| crystal | space group | system | experiment | method | result |
|---|---|---|---|---|---|
| Cu₉TiPt₂ | P4/mmm | - | - | MACE-MPA-0 (machine-learned potential) | elastic constant C44 87.02 GPa |
| fluorite-type Ga₂Pt | - | - | - | PBE | elastic constant C44 27.29 GPa |
| bcc Mo | - | - | C44 = 109 GPa (bcc, single crystal, 300 K), Poisson's ratio = 0.293 (fiber), longitudinal speed of sound = 6250 m/s (298 K), transverse speed of sound = 3350 m/s (bcc), Debye temperature = 460 K (calorimetric, low-temperature specific heat) | PBE | elastic constant C44 102.6 GPa; Poisson's ratio (Hill average) 0.299; longitudinal speed of sound in a polycrystal 6.450 km/s; transverse speed of sound in a polycrystal 3.454 km/s; elastic Debye temperature 458.0 K |
| β-Sn₃N₄ | P6₃/m | - | - | PET-OMat-S+D3(BJ) (machine-learned potential) | elastic constant C44 9.45 GPa |
| AlLa₃ | Pm3̄m | using the La₃In cell parameters | unstrained AlLa3 (Pm-3m): Debye temperature = 160 K (single crystal, calorimetric, T^3 term of the low-temperature heat capacity in 5 T) | LDA | elastic constant C44 24.70 GPa; Poisson's ratio (Hill average) 0.278; longitudinal speed of sound in a polycrystal 3.299 km/s; transverse speed of sound in a polycrystal 1.830 km/s; elastic Debye temperature 194.2 K |
| 2H-GaAs | - | - | - | MACE-MPA-0 (machine-learned potential) | elastic constant C44 25.79 GPa |
| TiSiO₄ | R3̄m | - | - | MACE-MPA-0 (machine-learned potential) | elastic constant C44 18.63 GPa |
| Ta₂LaKO₆ | P4/mmm | - | - | SevenNet-l3i5 (machine-learned potential) | elastic constant C44 41.26 GPa |
| Ni₃Ti₃Ge₂Si | P6̄ | - | - | MACE-MPA-0 (machine-learned potential) | elastic constant C44 109.3 GPa; Poisson's ratio (Hill average) 0.294; longitudinal speed of sound in a polycrystal 6.190 km/s; transverse speed of sound in a polycrystal 3.344 km/s; elastic Debye temperature 463.6 K |
| AlCuTi | P3m1 | - | - | PET-OMat-S (machine-learned potential) | elastic constant C44 34.17 GPa; Poisson's ratio (Hill average) 0.356; longitudinal speed of sound in a polycrystal 5.186 km/s; transverse speed of sound in a polycrystal 2.454 km/s; elastic Debye temperature 334.1 K |
| Ge₃S₂Se | P3̄m1 | - | - | PET-MAD-S 1.6 (machine-learned potential) | elastic constant C44 55.77 GPa; Poisson's ratio (Hill average) 0.239; longitudinal speed of sound in a polycrystal 4.675 km/s; transverse speed of sound in a polycrystal 2.739 km/s; elastic Debye temperature 329.1 K |
| Mg3Cd3S5Se | P3m1 | - | - | PET-OMat-S (machine-learned potential) | elastic constant C44 15.62 GPa; Poisson's ratio (Hill average) 0.346; longitudinal speed of sound in a polycrystal 4.606 km/s; transverse speed of sound in a polycrystal 2.233 km/s; elastic Debye temperature 254.8 K |